BiTiLaO₆ (P312)
functional: SCAN
ΔH_f: -2.6 eV per atom

FeGa2Se4 (P-42m)
functional: HSE12s
remark: not the ground state
largest local magnetic moment (spin contribution): 3.629 Bohr magnetons

AlZnIrTi (F4̄3m), uniaxial strain ε = -3% along [111]
functional: HSE06 hybrid DFT
calculated smallest valence-to-conduction band gap at the same k-point: 1.434 eV

Na₂TeF₆ (P3̄1m)
functional: rSCAN
remark: doubtful: it includes the strain energy of another functional's geometry
ΔH_f: -2.6 eV per atom

Ta2VSiC4 (P3m1), on the lattice of Ta2NbSiC4
functional: HSE06 hybrid DFT
lowest ω_opt(Γ) (< 0 if imaginary): 74.93 cm⁻¹

Ga₄InPAs₄ (R3m), -0.75% equibiaxial strain in (0001)
functional: HSE06 hybrid DFT
calculated bandgap energy: 0.9 eV

Sr₂GeO₄ (I4/mmm), +1.5% equibiaxial strain in (001)
functional: DFT (PBEsol)
cell volume per atom: 13 Å^3/atom

Zn₂HgS₃ (C2)
functional: DFT (PBEsol)
cell volume per atom: 19 Å^3/atom

CdSnF6 (Fm-3m), at 16 GPa
functional: HSE06 hybrid DFT
calculated smallest valence-to-conduction band gap at the same k-point: 6.103 eV

RuRhTa₂ (P4/mmm)
functional: DFT (PBEsol)
remark: without LO-TO splitting
ω_max(Γ): 166 cm⁻¹

Sn₂YMg (I4/mmm)
functional: DFT (PBEsol)
B_0: 61 GPa

Zn2GeSiN4 (I-42m), -1% uniaxial strain along [001]
functional: optB86b-vdW
cell volume per atom: 11 Å^3/atom

Sn₂GeSi₇ (R3m)
functional: MACE-MPA-0 (machine-learned potential)
lowest ω_opt(Γ) (< 0 if imaginary): 46.66 cm⁻¹

Al₃InSe₄ (P6₃mc)
functional: r2SCAN+D3(BJ)
unit cell dimension a: 3.804 Å
c: 33.14 Å
ρ_calc: 4.091 g/cc
average distance from each atom to its closest neighbor: 2.496 Å
shortest Al–neighbor distance in the first coordination shell: 2.458 Å
longest Al–X distance (X = first-shell neighbor): 2.659 Å

SnGe (Cm)
functional: optPBE-vdW
DOS near E_F (about ±0.2 eV): 0.419 states/eV per atom
average electron speed at the Fermi level: 5.983 10⁵ m/s

In₃Ni₂ (P3̄m1)
functional: r2SCAN+rVV10
cell volume per atom: 17 Å^3/atom
experiment: volume 17.65 Å³/atom (diffraction)

GaAlK₂S₄ (C2)
functional: DFT (PBEsol)
cell volume per atom: 26 Å^3/atom

KAuCl2 (P63/mmc)
functional: DFT (PBEsol)
cell volume per atom: 38 Å^3/atom

AlAgMg₂Se₄ (I4̄2m)
functional: r2SCAN meta-GGA
static ε_r: 7

AlGa₂P₃ (P6₃mc)
functional: HSE06 hybrid DFT
calculated bandgap energy: 2.2 eV

GaZn₂Sc₃ (P3̄m1), +1.6% equibiaxial strain in (0001)
functional: DFT-LDA
DOS near E_F (about ±0.2 eV): 0.848 states/eV per atom

Sc₄AsSe₃ (Cmmm)
functional: vdW-DF2
θ_D^el: 349.6 K

Mg3HgS4 (P-43m), at 1 GPa
functional: GAM
cell volume per atom: 24 Å^3/atom

CsCl-type InRh (Pm3̄m), +0.8% equibiaxial strain in (110)
functional: OFR2
calculated bandgap energy: 0.0 eV